Simulation summary

With PBE, we obtain for monoclinic SnSiO$_4$ (space group No. 3) (-0.75% uniaxial strain along [010]) a m$_e$* of 0.51 m_0.
Calculations on a two-dimensional (2D) nanosheet of GeBi$_2$Te$_4$ (+1.6% uniaxial strain in its plane, at right angles to a shortest lattice vector, other dimensions held) with GLLB-SC yield a m$_e$* of 0.13 m_0.
As measured, unstrained PtTe (R-3m) has a volume of 22.65 Å³/atom (diffraction). Calculations on rhombohedral PtTe (space group No. 166) (-1% biaxial strain in the (0001) plane) with LDA yield a volume per atom of 22.1 Å³ per atom.
Calculations on cubic CaMgFeH$_6$ (space group No. 216) (+0.75% biaxial strain in the (110) plane) with PBEsol (remark: without LO-TO splitting) yield a maximum zone-center phonon frequency (no LO-TO splitting) of 1806 cm^-1.